Task: estimate the r²SCANh result for Mg16Ga8SbP7N32 in #8.
Answer: theoretical band gap with spin-orbit coupling 3.70 eV, density 4.04 g/cm³ and energy above competing phases 41 meV/atom

Task: estimate the RPBE result for the (001) facet of intermetallic Fe7Al in #139.
Answer: adsorption energy of whole N2 in RPBE -0.22 eV

Q: What does r²SCAN give for Ca2LaTaO6 (calcium lanthanum tantalum oxide) in #7?
A: The formation energy is -3.45 eV per atom.

As measured, Mn3Al10 (P63/mmc) has a density of 3.708 g/cm³ (X-ray).
Q: What does r²SCAN give for phi-Mn3Al10?
A: The density is 3.76 g/cm³, the energy above competing phases is -10 meV/atom, the cohesive energy is 3.73 eV/atom and the states at Fermi level is 0.33 per eV per atom.

Q: What does RPBE give for the (114) surface of Sr2Pt4SiAs2 in I-4m2 (slab: large)?
A: The adsorption energy of H by RPBE is -0.19 eV, the adsorption energy of CO by RPBE is -1.014 eV and the adsorption energy of H less that of CO by RPBE is 0.83 eV.

Q: What does r²SCAN+rVV10 give for Ba2In2O5 in Ima2?
A: The electrons' distance to the next band at their edge is 2.51 eV, the holes' least distance to the next band, among the states near their edge is 0.54 eV, the hole mass in the lightest direction is 0.43 mₑ, the distance from the holes' edge to the other spin's is 0.00 eV and the holes' distance to the next band at their edge is 0.61 eV.

Task: estimate the HSE06+D3 result for DyWO4 (dysprosium tungsten oxide) in #13.
Answer: density 9.61 g/cm³ and energy above competing phases 60 meV/atom

Task: estimate the r²SCAN result for Hf2TaSi2 in P4/mbm.
Answer: formation energy -0.84 eV per atom

Task: estimate the r²SCAN result for a neutral La vacancy defect in intermetallic La3Ru in #62 (μ_La at the La-rich limit).
Answer: formation energy 1.63 eV

Q: What does r²SCAN give for Ga4TiO8 (gallium titanium oxide) in #12?
A: The bulk modulus is 172 GPa.

Task: estimate the HSE result for Zr2AlN MAX phase.
Answer: theoretical band gap 0.00 eV

Q: What does GGA-PBEsol give for TlAuO2 (thallium gold oxide) in #166?
A: The shear modulus is 18 GPa and the Young's modulus is 51 GPa.

Q: What does r²SCAN give for MgAg3In3 in R-3?
A: The shear modulus is 30 GPa and the Young's modulus is 78 GPa.

Task: estimate the r²SCAN result for Cd2TiO4 (cadmium titanium oxide) in #227.
Answer: bulk modulus 156 GPa

Task: estimate the r²SCAN+rVV10 result for In5As3S3 in #8.
Answer: formation energy -0.51 eV per atom

Q: What does r²SCAN+rVV10 give for the (011) facet of Ag2HgSnTe2Se2 in #1?
A: The surface energy is 0.34 J/m².

Task: estimate the r²SCAN+rVV10 result for Ag8Cu8Zn8Sn7OsSe32 in #82.
Answer: shear modulus 20 GPa and Young's modulus 54 GPa

Task: estimate the r²SCAN+rVV10 result for Nb2MoO6 (niobium molybdenum oxide) in #136.
Answer: bulk modulus 237 GPa

Q: What does r²SCAN give for Zr3SiO8 in #121?
A: The volume is 10.8 Å³ per atom.

Task: estimate the r²SCAN result for the (010) facet of Sr3CaRu2O9 (strontium calcium ruthenium oxide) in #14.
Answer: surface energy 1.27 J/m²

Task: estimate the r²SCAN+rVV10 result for ordered Hg0.25Cd0.75Te in #215.
Answer: binding energy of a hydrogen-like donor 5.0 meV, orbital radius of a hydrogen-like donor 110.0 Å and static permittivity that screens a point charge 13.2

Task: estimate the r²SCAN+rVV10 result for Li3Mg5PbSb3 (lithium magnesium lead antimonide) in #160.
Answer: density 4.00 g/cm³, energy above competing phases 8 meV/atom and cohesive energy 2.66 eV/atom

Task: estimate the r²SCAN result for B in an interstitial position in intermetallic Ca2Ga3 in #43 (remark: sensitive to the k-mesh).
Answer: binding energy of one added B atom -1.51 eV

Task: estimate the r²SCAN result for SrSc2O (strontium scandium oxide) in #166.
Answer: shear modulus 23 GPa and Young's modulus 60 GPa

Task: estimate the r²SCAN result for intermetallic K3BaPt8 in #160.
Answer: shear modulus 58 GPa and Young's modulus 148 GPa

Experimentally, Sr2NiMoO6 (I4/m) has a formation enthalpy of -2418 kJ/mol (powder, 298.15 K, drop solution calorimetry).
Q: What does r²SCAN+U give for double perovskite strontium nickel molybdate in #87?
A: The formation energy is -2.50 eV per atom.

Task: estimate the r²SCAN result for intermetallic Sc5Cu2 in #139.
Answer: net magnetic moment 0.15 μB per atom

Q: What does QSGW with the vertex give for ZnBe3Te4 in P-43m?
A: The band gap by QSGW with the vertex is 3.30 eV and the least direct gap by QSGW with the vertex is 3.30 eV.

Task: estimate the r²SCAN result for Ag2Te2Se in #166.
Answer: adsorption energy of O by r2SCAN 1.932 eV, adsorption energy of OOH by r2SCAN 4.17 eV and adsorption energy of O less that of OOH by r2SCAN -2.23 eV

Task: estimate the r²SCAN+rVV10 result for Ca4As3 (calcium arsenide) in #55.
Answer: shear modulus 31 GPa and Young's modulus 75 GPa

Task: estimate the r²SCAN result for the (12-1) facet of Sc11Nb3O24 (scandium niobium oxide) in #1.
Answer: semilocal electron affinity 3.31 eV and semilocal ionisation energy 7.03 eV

Task: estimate the r²SCAN result for Ca2GaGeN in P21/m.
Answer: formation energy -0.85 eV per atom